Cs₃Sr(AsO₄)₂ in C2/m / r2SCAN meta-GGA / average volume per atom 20 Å³/atom
C16H15N3O2 in P-1 / r²SCAN+rVV10 / average volume per atom 9 Å³/atom
KBrO2F2 in Cmcm / r2SCAN meta-GGA / average volume per atom 20 Å³/atom
α-BiB₃O₆ / r2SCAN meta-GGA / average volume per atom 11 Å³/atom [measured: volume = 11.13 Å³/atom (diffraction)]
LiNbAs₂O₇ in P1 / r2SCAN meta-GGA / average volume per atom 13 Å³/atom
Y₄Pd₃Ga in Pmm2 / r2SCAN meta-GGA / average volume per atom 23 Å³/atom
TlCuHgCl₅ in C2/c / r²SCAN+U+rVV10 / average volume per atom 26 Å³/atom
Ta₂Cu in I4/mcm / r2SCAN meta-GGA / average volume per atom 16 Å³/atom
Cs₂NaHgCl₅ in Cmc2₁ / r²SCAN+rVV10 / average volume per atom 32 Å³/atom
KGe₂N₃ in Cmc2₁ / r2SCAN meta-GGA / average volume per atom 13 Å³/atom
Cu2NpBr6 in P21/c / r²SCAN+rVV10 / average volume per atom 29 Å³/atom
Ti₂IrZn in P4/mmm / r2SCAN meta-GGA / average volume per atom 15 Å³/atom
Ca₃N₂ in P3̄m1 / r2SCAN meta-GGA / average volume per atom 17 Å³/atom
LaBi₂Sb₂ in Cmcm / r²SCAN+rVV10 / average volume per atom 32 Å³/atom
ScMgZrAg in P4mm / r2SCAN meta-GGA / average volume per atom 21 Å³/atom
LiTaAs₂O₆ in C2 / r2SCAN meta-GGA / average volume per atom 14 Å³/atom